First-principles data

Q: What does r2SCAN+U fit to orders, Monte Carlo give for MnFe<sub>2</sub>O<sub>2</sub>F<sub>4</sub> (#136) (transition: Néel)?
A: The Néel temperature T<sub>N</sub> from a fit to the energies of magnetic orderings is 350 K.

Experimentally, KFeO2 (Pbca) has a Néel temperature of 1000 K (roughly, by neutron diffraction, on a powder).
Task: estimate the r2SCAN+U+rVV10 fit to orders, Monte Carlo result for KFeO2 (Pna21) (transition: Néel).
Answer: Néel temperature T<sub>N</sub> from a fit to the energies of magnetic orderings 786 K

In the lab, KVF3 (Pm-3m) shows a Néel temperature of 120 K (perovskite).
Task: estimate the r2SCAN+U fit to orders, Monte Carlo result for cubic perovskite potassium vanadium trifluoride (transition: Néel).
Answer: Néel temperature T<sub>N</sub> from a fit to the energies of magnetic orderings 102 K

Task: estimate the r2SCAN+U fit to orders, Monte Carlo result for CsFe2F7 (P4/mbm) (transition: Néel).
Answer: Néel temperature T<sub>N</sub> from a fit to the energies of magnetic orderings 275 K

Q: What does r2SCAN fit to orders, Monte Carlo give for ZnMn<sub>2</sub>O<sub>3</sub> (#115) (transition: Néel)?
A: The Néel temperature T<sub>N</sub> from a fit to the energies of magnetic orderings is 275 K.

When FeTaO4 (P42/mnm) is measured, the Néel temperature is 180 K.
Q: What does r2SCAN+U fit to orders, Monte Carlo give for iron orthotantalate (#109) (transition: Néel)?
A: The Néel temperature T<sub>N</sub> from a fit to the energies of magnetic orderings is 172 K.

Q: What does r2SCAN+U+rVV10 fit to orders, Monte Carlo give for Rb2NiMnCl6 (P4/mmm)?
A: The Néel temperature T<sub>N</sub> from a fit to the energies of magnetic orderings is 233 K.

Q: What does r2SCAN fit to orders, Monte Carlo give for FeGe<sub>2</sub>S<sub>5</sub> (#20) (transition: Néel)?
A: The Néel temperature T<sub>N</sub> from a fit to the energies of magnetic orderings is 272 K.